## HoCo2P2 (I4/mmm)
r2SCAN results
density: 8.46 g/cm³
energy above competing phases: -8 meV/atom
states at Fermi level: 0.38 per eV per atom

## BeB<sub>2</sub>O<sub>4</sub> (Cc, #9)
HSE06 results
calculated least direct gap: 9.89 eV

## SnF<sub>4</sub> (I4/mmm, #139)
r2SCAN+rVV10 results
volume: 12.7 Å³/atom
experimental value: volume 13.01 Å³/atom (diffraction)

## Nd<sub>5</sub>NiBi<sub>2</sub> (Pbam, #55), (201) face
r2SCAN results
surface energy: 0.80 J/m2

## Nb<sub>2</sub>Mn<sub>2</sub>FeSi (Cmcm, #63)
r2SCAN results
shear modulus: 120 GPa
Young's modulus: 297 GPa

## Na3As (P63cm)
HSE06 results
calculated band gap: 0.75 eV

## Li2TiGeO5 (P4/nmm)
r2SCAN results
net moment: 0.00 μB/atom

## Hf<sub>3</sub>N<sub>2</sub> (Immm, #71)
r2SCAN results
density: 13.43 g/cm³
energy above competing phases: 73 meV/atom
cohesive energy: 7.27 eV/atom
states at Fermi level: 0.42 per eV per atom